DFT results

BaThBr6 in Pmma, no. 51, neutral point defect Ba_i, simulation box of 32 atoms; rVV10; highest spin magnetic moment among all atomic sites 0.329 μB
BiSbSe2Te in R3m, no. 160, two-dimensional (2D) nanosheet, 1-layer; HSE06; calculated minimum direct band gap 1.581 eV [lab value: bulk BiSbSe2Te (alloy, R-3m): band gap 0.16 eV (300 K, onset of infrared transmittance)]
wurtzite BeO in P63mc, (10-10) surface, 7.0 Å film; PBEsol; avg. NN distance rNN 1.567 angstrom; film thickness (nucleus to nucleus) 5.374 angstrom; smallest interatomic separation 1.504 angstrom
BaAl4 in I4/mmm, (100) surface, 9.0 Å film; PBE; mean density of states in a window of roughly ±0.2 eV centred on EF 0.480 states/eV per atom
LuHf2Zr in P-6m2, no. 187; PBEsol (remark: without LO-TO splitting); highest optical phonon frequency at Γ 150 1/cm
(100)-oriented RuPdGeSi surface in P2_1, no. 4, 9.6 Å thick layer; r2SCAN; mean density of states in a window of roughly ±0.2 eV centred on EF 0.349 states/eV per atom
(001)-oriented Ni2CuSn surface in Cmcm, no. 63, 8.6 Å thick layer; revPBE (remark: doubtful: it includes the strain energy of another functional's geometry); surface energy σ 0.97 J/m^2
(100)-oriented ordered Mg0.4Zn0.6Te surface in Imm2, no. 44, 8.8 Å thick layer; PET-MAD-S 1.6 (machine-learned potential); surface energy σ 0.35 J/m^2
Mg2Zn2STe3 in Cm, no. 8; PBE0@PBE; calculated minimum direct band gap 2.648 eV
B3N2P in P3m1, no. 156, neutral point defect Va_B (next to 3 N), simulation box of 24 atoms; GFN1-xTB (tight binding); mean density of states in a window of roughly ±0.4 eV centred on EF 0.165 states/eV per atom
ordered Na0.5Li0.5Pt2 in F-43m, no. 216, point defect Mg_Na, substituted fraction x = 1/4; PBE; mean density of states in a window of roughly ±0.4 eV centred on EF 0.381 states/eV per atom
zinc-blende aluminum arsenide; PBE+D3(BJ); bulk modulus B0 72 GPa [lab value: bulk modulus 78.1 GPa]
ZrHf2TaNbN5 in Imm2, no. 44; PBE (remark: doubtful: the cell and its end members may not have kept one structure); ΔE_mix vs. Imm2 ZrHf2Nb2N5 and Imm2 ZrHf2Ta2N5 -1.977 meV per atom
ScCo2Si2 in I4/mmm, (100) surface, 7.5 Å film; PBE; workfunction 4.50 eV
SnPtSe4 in P2/m, no. 10; LDA (remark: doubtful); mean density of states in a window of roughly ±0.2 eV centred on EF 0.106 states/eV per atom
Ag3Zn3Sn2 in Pmm2, no. 25; PBE; mean density of states in a window of roughly ±0.4 eV centred on EF 0.302 states/eV per atom
Y2ScAlN4 in P2/m, no. 10, neutral point defect Va_N (next to 1 Al, 2 Sc and 3 Y), supercell size: 32 atoms, reference: pure elements; TPSS (remark: doubtful: it includes the strain energy of another functional's geometry); E_form 3.35 eV
ScCu2N2Cl in P-6m2, no. 187; r2SCAN; E_form -0.41 eV per atom
NiSi2 in Fm-3m, In substituting for Si, 1 in 16; SevenNet-0 (machine-learned potential); substitution energy E_sub 0.57 eV
CaBe2Ge2 in P4/nmm, no. 129; PBE+D3; mean density of states in a window of roughly ±0.2 eV centred on EF 0.165 states/eV per atom
Ga2AsBr in R3m, under -0.5% of biaxial strain in the (0001) plane (on the ordered crystal's own axes); LDA; calculated max. energy gap near EF 1.075 eV; calculated electronic gap between occupied and empty levels 1.075 eV
(11-20)-oriented LGSe surface in R3m, no. 160, 8.1 Å thick layer; MS2; IP 6.02 eV
Si3AsP2, two-dimensional (2D) nanosheet; HSE06 (remark: doubtful); E_vac − E_CBM 3.63 eV
Hf4TiSnS12 in P-1, no. 2, two-dimensional (2D) nanosheet, 1-layer; rev-vdW-DF2; cleavage energy 0.32 J/m^2
AlBNP in Cm, (010) surface, 6.1 Å film; PBEsol; avg. NN distance rNN 1.715 angstrom; film thickness (nucleus to nucleus) 5.544 angstrom; smallest interatomic separation 1.428 angstrom
(100)-oriented Cd3SeS2 surface in Imm2, no. 44, 10.4 Å thick layer; HSE06@PBE; calculated band gap 2.29 eV
(100)-oriented ordered AlP0.4As0.6 surface in I-4m2, no. 119, 7.9 Å thick layer; r²SCAN+D4; IP 5.72 eV
manganese aluminum oxide spinel in Fd-3m, no. 227, neutral point defect Va_Mn, simulation box of 28 atoms; RPBE (remark: doubtful: the moment doesn't fit the electron count, so bands are partly filled on this k-mesh); calculated max. energy gap near EF 1.619 eV; calculated electronic gap between occupied and empty levels 0.000 eV
WMoN2 in P3m1, (11-20) surface, 5.6 Å film; LDA; avg. NN distance rNN 2.052 angstrom; film thickness (nucleus to nucleus) 4.027 angstrom; smallest interatomic separation 2.028 angstrom
GeSi3C3Sn in P3m1; PBEsol; unit cell dimension a 3.348 angstrom; lattice parameter c 11.50 angstrom; theoretical density 4.635 g/cm^3; avg. NN distance rNN 1.988 angstrom; smallest interatomic separation 1.865 angstrom
(001)-oriented face-centered cubic palladium surface, 11.7 Å thick layer; r2SCAN; surface energy σ 1.77 J/m^2 [lab value: Pd (fcc, Fm-3m): mean surface energy 2.1 J/m²]
Mo3WSi8 in Immm, (010) surface, 11.8 Å film; rSCAN (remark: doubtful: it includes the strain energy of another functional's geometry); surface energy σ 2.45 J/m^2